Calculated properties

In the lab, ZrO2 (tetragonal, P42/nmc) shows a smallest direct gap of 5.87 eV (film, nanostructure, 5 nm layers in Al2O3 nanolaminate, Al2O3 absorption subtracted, optical transmission and reflection). At the r²SCAN level, t-ZrO2 (at 7.5 GPa) shows a calculated lowest direct band-gap energy E_dir of 4.723 eV. At the r²SCAN level, SrLa2P2Cl2 in Cc, monoclinic shows a calculated lowest direct band-gap energy E_dir of 1.361 eV. In experiments on MgZnO2 (alloy, P63mc), the band gap is 4.5 eV (film). According to PBE, MgZnO2 in P4/mmm, tetragonal (-4.5% uniaxial strain along [100], other dimensions held) has a calculated lowest direct band-gap energy E_dir of 2.797 eV. When Al0.5In0.5N (alloy, wurtzite, P63mc) is measured, the optical gap is 2.56 eV (film, sputtered on sapphire, degenerate n-type 10^20-10^21 cm-3, Burstein-Moss shifted). At the PBEsol level, InAlN2 in P3m1, trigonal (+1.5% biaxial strain in the (0001) plane) shows a calculated lowest direct band-gap energy E_dir of 0.706 eV. According to HSE06, Y3ScIn2N6 in Pmmm, orthorhombic (+3% biaxial strain in the (001) plane) has a calculated lowest direct band-gap energy E_dir of 1.056 eV. At the PBE0 level, Al3PAs2 in P3m1, trigonal (at 1 GPa) shows a calculated lowest direct band-gap energy E_dir of 3.733 eV. According to PBEsol, Ge4Si3 in R3m, rhombohedral (-1.2% biaxial strain in the (0001) plane) has a calculated lowest direct band-gap energy E_dir of 0.855 eV. At the GW (G0W0 from PBE) level, In3P2As in P3m1, trigonal shows a calculated lowest direct band-gap energy E_dir of 0.676 eV. At the HSE06@PBE level, Sn2BiNbO6 in Pmm2 (on the lattice of Pb2BiNbO6) shows a calculated lowest direct band-gap energy E_dir of 2.693 eV. In experiments on unstrained AlAs (cubic, F-43m), the smallest direct gap is 2.95 eV. At the GW (G0W0 from PBEsol) level, WZ AlAs (+1.5% uniaxial strain along [1-100]) shows a calculated lowest direct band-gap energy E_dir of 2.437 eV. At the PBE0@PBE level, B3PAs2 in Imm2, orthorhombic shows a calculated lowest direct band-gap energy E_dir of 3.243 eV. Experiment gives unstrained ZnSe0.5Te0.5 (alloy, F-43m) a band gap of 2.3 eV. According to HSE06, Zn2SeTe in P3m1, trigonal (-1% biaxial strain in the (11-20) plane) has a calculated lowest direct band-gap energy E_dir of 1.260 eV. As measured, unstrained SiO2 (P42/mnm) has an optical gap of 8.75 eV (single crystal, 290 K, optical absorption threshold). According to HSE06+D4, SiO2 in P3121 (+2.4% biaxial strain in the (0001) plane) has a calculated lowest direct band-gap energy E_dir of 8.009 eV. At the GW (G0W0 from PBE) level, cubic perovskite CsCdF3 in Pm-3m shows a calculated lowest direct band-gap energy E_dir of 7.469 eV. According to GW (G0W0 from PBE), T2-MgAl2C2 in P-3m1, trigonal (-1.2% biaxial strain in the (0001) plane) has a calculated lowest direct band-gap energy E_dir of 3.799 eV. According to PBE, antifluorite Li2Te (at 0.5 GPa) has a calculated lowest direct band-gap energy E_dir of 3.235 eV.